DFT results

Q: What does PBE give for Al2AsGa2Sb3 (#6)?
A: The calculated band gap is 0.23 eV.

Task: estimate the LDA result for Al4SSe3 (#156) (ε_biax = +3% in the (0001) plane, all other strains zero).
Answer: calculated band gap 1.03 eV

Task: estimate the PBEsol result for GeSc2SeTe3 (#44) (remark: doubtful: the gap is so narrow that the bands may be crossed or inverted).
Answer: calculated band gap 0.05 eV

Q: What does AM05 give for As3Ga2In4P3 (#8) ([001]–[010] shear strain: +3.6%)?
A: The calculated band gap is 0.23 eV.

Q: What does HSE06 give for Cu2SnS3 (dicopper tin trisulfide) (#8) (Imm2 ordering)?
A: The calculated band gap is 0.52 eV.

Q: What does HSE06@PBE give for CO2 (carbon dioxide) (#56)?
A: The calculated band gap is 8.16 eV.

Task: estimate the GW (G0W0 from PBE) result for zinc blende tin carbide (at a pressure of 8 GPa).
Answer: calculated band gap 1.43 eV

Q: What does GFN1-xTB (tight binding) give for C6Si5Sn (#146) (-2.25% axial strain in the [1-100] direction)?
A: The calculated band gap is 2.65 eV.

Q: What does PBEsol give for MoCrSi2 (P21) (-1.6% biaxial strain in the (100) plane)?
A: The calculated band gap is 0.00 eV.

Task: estimate the TPSS result for MgCdZn2O4 (Ima2).
Answer: calculated band gap 1.03 eV

Task: estimate the LDA result for Ti2N2O (Cmc21).
Answer: calculated band gap 2.12 eV

Q: What does HSE06 give for a two-dimensional crystal of MoNb2S10W2?
A: The calculated band gap is 0.00 eV.

Task: estimate the PBEsol+D3 result for a two-dimensional crystal of As4I3P3.
Answer: calculated band gap 0.37 eV

Task: estimate the LDA result for Li2GaBC2 (P-6m2).
Answer: calculated band gap 0.00 eV

Q: What does GW (G0W0 from PBE) give for wurtzite MgTe (P63mc) (at 3 GPa)?
A: The calculated band gap is 4.08 eV.
Experimentally, MgTe (β, wurtzite, P63mc) at ambient pressure has a band gap of 3.49 eV (direct).

Task: estimate the HSE06@PBE result for O8Sn3Zn2 (#12).
Answer: calculated band gap 3.20 eV

Q: What does r2SCAN give for Al2GaInO6 (#146)?
A: The calculated band gap is 3.96 eV.

Task: estimate the HSE06@PBE result for TlGaSeTe (Fmmm).
Answer: calculated band gap 0.87 eV

Task: estimate the WC result for AgNaNb2O6 (#146).
Answer: calculated band gap 2.08 eV

Task: estimate the HSE06@PBE result for BaGa2O8Si2 (#147).
Answer: calculated band gap 6.10 eV

Q: What does LDA give for HfTiSi2 (P21/m) (+0.8% biaxial strain in the (001) plane)?
A: The calculated band gap is 0.00 eV.

Q: What does vdW-DF-cx give for SrRuO3 (SRO) (#140) (-1.2% (001) biaxial strain)?
A: The calculated band gap is 0.00 eV.
In the lab, unstrained SrRuO3 (Pnma) shows a band gap of 0 eV (a metal, no gap).

Q: What does HSE06@PBE give for Tl2SiF6 (thallium hexafluorosilicate) (#225) (-3% (111) biaxial strain)?
A: The calculated band gap is 5.98 eV.

Task: estimate the HSE06@PBE result for MgO4Zn3 (#121) (+0.75% (001) biaxial strain).
Answer: calculated band gap 2.95 eV
Experimentally, Mg0.25Zn0.75O (alloy, wurtzite, P63mc) has a band gap of 3.8 eV (film, 300 K, optical absorption).

Task: estimate the PBE result for Al3As4B (#6).
Answer: calculated band gap 0.50 eV

Q: What does PBE0@PBE give for SrO2 (strontium peroxide) (#63)?
A: The calculated band gap is 5.31 eV.

Q: What does WC give for CoCu (#156) (-1.5% (0001) biaxial strain)?
A: The calculated band gap is 0.00 eV.

Task: estimate the r2SCAN result for beta-sodium thiophosphate (+4.5% axial strain in the [111] direction).
Answer: calculated band gap 2.49 eV
In experiments on unstrained Na3PS4 (P-421c), the band gap is 4.05 eV (powder, UV-vis diffuse reflectance).

Task: estimate the PBEsol result for GeO2S2Si (#5) ([010]–[100] shear strain: +2.25%).
Answer: calculated band gap 2.38 eV

Task: estimate the HSE06@PBE result for In3GaO6 (R3).
Answer: calculated band gap 2.92 eV

Task: estimate the PBEsol result for Al3GaO6 (#146).
Answer: calculated band gap 4.77 eV
Experimentally, Al3GaO6 (alloy, R-3c) has a band gap of 7.88 eV (film, XPS energy-loss onset).

Task: estimate the GW (G0W0 from LDA) result for WO3 (tungsten trioxide) (#221).
Answer: calculated band gap 1.21 eV
When WO3 (phase not stated) is measured, the band gap is 2.8 eV (indirect, approximate).